Simulation summary

Bi2AcO4I [P4/mmm, no. 123]; hybrid DFT (HSE06); calculated electronic band gap: 1.9 eV
CaMg2F6 [P-31m, no. 162]; hybrid DFT (HSE06); calculated electronic band gap: 9.5 eV
rhombohedral BiI3 [R-3]; DD-r2SCANH with spin-orbit coupling; calculated electronic band gap: 2.1 eV; vs expt.: band gap 1.67 eV
alpha-UO3 [P-3m1, no. 164]; hybrid DFT (HSE06); calculated electronic band gap: 3.0 eV; vs expt.: UO3 (P-3m1): band gap 2.26 eV (film, UV-vis spectroscopy)
KBi2F7 [R-3m, no. 166]; hybrid DFT (HSE06); calculated electronic band gap: 5.9 eV
HfBr2F2 [P4/mmm, no. 123]; hybrid DFT (HSE06); calculated electronic band gap: 3.8 eV
Cd2SeS [Pmc21]; hybrid DFT (HSE06); calculated electronic band gap: 1.8 eV
K2LiTlCl6 [Fm-3m, no. 225]; hybrid DFT (HSE06); calculated electronic band gap: 3.0 eV
KNa3Th2P4 [P-3m1, no. 164]; hybrid DFT (HSE06); calculated electronic band gap: 1.9 eV
Pt3P2 [P6/mmm, no. 191]; DFT (r2SCAN); calculated electronic band gap: 0.0 eV
K6PCl3 [R3, no. 146]; hybrid DFT (HSE06); calculated electronic band gap: 1.0 eV
Na2SiTeO6 [P-1]; hybrid DFT (HSE06); calculated electronic band gap: 4.5 eV
CsOH [Pnma]; hybrid DFT (HSE06); calculated electronic band gap: 5.4 eV
CsAu [Fm-3m]; hybrid DFT (HSE06); calculated electronic band gap: 2.5 eV; vs expt.: CsAu (Pm-3m): optical gap 2.6 eV (optical absorption)
Rb2PdF6 [Fm-3m, no. 225]; DD-r2SCANH with spin-orbit coupling; calculated electronic band gap: 8.0 eV
ScGaS3 [R-3m, no. 166]; HSE06+D3; calculated electronic band gap: 1.9 eV
AlWO4F [C2/c, no. 15]; hybrid DFT (HSE06); calculated electronic band gap: 6.0 eV
PbSbO2Br [I4mm, no. 107]; hybrid DFT (HSE06); calculated electronic band gap: 2.3 eV; vs expt.: PbSbO2Br (alloy, I4/mmm): band gap 2.67 eV (UV/Vis diffuse reflectance)
K3BrCl2 [I4/mmm]; DD-r2SCANH with spin-orbit coupling; calculated electronic band gap: 8.1 eV
kagome metal CsTi3Bi5; DFT (PBE); calculated electronic band gap: 0.0 eV
Li2EuSiS4 [I-42m, no. 121]; DFT (r2SCAN); calculated electronic band gap: 0.8 eV
RbPb2Br5 [I4/mcm, no. 140]; hybrid DFT (HSE06); calculated electronic band gap: 3.8 eV; vs expt.: optical gap 3.51 eV (tetragonal layered, powder, optical absorption spectroscopy)
KCd2Zn2P3 [R-3m, no. 166]; hybrid DFT (HSE06); calculated electronic band gap: 1.1 eV
CsAgAu2S2 [C2/m, no. 12]; hybrid DFT (HSE06); calculated electronic band gap: 2.3 eV